crystal & symmetry & measured & theory & remark & result \\
\hline
orthorhombic lanthanum gallate & Pnma & a = 3.875 Å (perovskite, on the paper's own axes) & BEEF-vdW & - & a-axis lattice constant 5.603 angstrom; cell length b 7.917 angstrom; lattice parameter c 5.583 angstrom \\
FeCr2O4 & Fd-3m & a = 8.361 Å (spinel) & PBEsol & - & a-axis lattice constant 8.255 angstrom \\
zinc cobaltite & Fd-3m & a = 8.06 Å (spinel) & PBE & - & a-axis lattice constant 8.158 angstrom \\
Ni2NbAl & Fm-3m & a = 5.969 Å (experimental value quoted from Waki et al.) & r²SCAN+rVV10 & - & a-axis lattice constant 5.934 angstrom \\
BaFe12O19 & P63/mmc & a = 5.89, c = 23.2 Å (magnetoplumbite) & B3LYP & - & a-axis lattice constant 5.933 angstrom; lattice parameter c 23.423 angstrom \\
chromium(II) sulfide & C2/c & - & r²SCAN+D3 & D3 may have made this false & a-axis lattice constant 3.745 angstrom; cell length b 5.857 angstrom; lattice parameter c 6.006 angstrom; angle β between lattice vectors a and c 99.75 deg \\
NaCrSi2O6 & C2/c & a = 9.579, b = 8.722, c = 5.267 Å (single crystal, 297 K, single-crystal X-ray diffraction, on the paper's own axes) & LDA & - & a-axis lattice constant 9.501 angstrom; cell length b 8.573 angstrom; lattice parameter c 5.211 angstrom; angle β between lattice vectors a and c 107.63 deg \\
fluorite-type yttrium dihydride & - & a = 5.2 Å (fluorite) & LDA & - & a-axis lattice constant 5.114 angstrom \\
Ca2Mg5Si8O22(OH)2 & C2/m & - & revPBE & - & a-axis lattice constant 10.131 angstrom; cell length b 18.400 angstrom; lattice parameter c 5.387 angstrom; angle β between lattice vectors a and c 103.85 deg \\
CrB & Cmcm & a = 2.978, b = 7.87, c = 2.935 Å (on the paper's own axes) & r²SCANh & - & a-axis lattice constant 2.897 angstrom; cell length b 7.839 angstrom; lattice parameter c 2.925 angstrom \\
alpha-Bi2O3 & P21/c & a = 5.849, b = 8.164, c = 7.504 Å (alpha, monoclinic, 300 K, synchrotron powder XRD, on the paper's own axes) & revPBE+D3 & - & a-axis lattice constant 5.878 angstrom; cell length b 8.074 angstrom; lattice parameter c 7.460 angstrom; angle β between lattice vectors a and c 112.30 deg \\
calcium magnesium metasilicate diopside & - & a = 9.743, b = 8.923, c = 5.251 Å (on the paper's own axes) & HSEsol & - & a-axis lattice constant 9.704 angstrom; cell length b 8.847 angstrom; lattice parameter c 5.227 angstrom; angle β between lattice vectors a and c 106.00 deg \\
gallium phosphide & - & a = 5.45 Å (zincblende, table headed low temperature) & HSEsol & - & a-axis lattice constant 5.424 angstrom \\
Cs3Nb2AsSe11 & Cc & - & PBE & - & a-axis lattice constant 15.569 angstrom; cell length b 14.488 angstrom; lattice parameter c 10.431 angstrom; angle β between lattice vectors a and c 96.19 deg \\
C15 ZrV2 & Fd-3m & a = 7.445 Å (Cu2Mg type) & r²SCAN+D4 & - & a-axis lattice constant 7.403 angstrom \\
NdN & Fm-3m & a = 5.14 Å (NaCl type, structure type probable) & rev-vdW-DF2 & - & a-axis lattice constant 5.139 angstrom \\
CsInCl3 & I4/m & - & HSE06 & - & a-axis lattice constant 17.290 angstrom; lattice parameter c 11.178 angstrom \\
Sr2SnSe5 & P21212 & a = 12.028, b = 16.541, c = 8.611 Å (293 K, diffraction, on the paper's own axes) & vdW-DF-cx & - & a-axis lattice constant 12.082 angstrom; cell length b 16.416 angstrom; lattice parameter c 8.531 angstrom \\
YNiAl2 & Cmcm & - & vdW-DF2 & - & a-axis lattice constant 4.112 angstrom; cell length b 10.455 angstrom; lattice parameter c 6.945 angstrom \\
chalcopyrite AgGaSe2 & I-42d & a = 5.99 Å (powder X-ray diffraction) & revPBE+D3 & - & a-axis lattice constant 5.982 angstrom; lattice parameter c 10.872 angstrom \\
orthorhombic antimony triselenide & Pnma & a = 11.68 Å (300 K, on the paper's own axes) & LAK & - & a-axis lattice constant 12.572 angstrom; cell length b 4.059 angstrom; lattice parameter c 12.531 angstrom \\
rocksalt thorium mononitride & Fm-3m & a = 5.159 Å (fcc) & r²SCAN+rVV10 & - & a-axis lattice constant 5.156 angstrom \\
CsCl-type LuPd & - & a = 3.415 Å (CsCl type) & SCAN & - & a-axis lattice constant 3.391 angstrom \\
A15 Zr3Au & Pm-3n & a = 5.482 Å (A15) & PBEsol & - & a-axis lattice constant 5.448 angstrom \\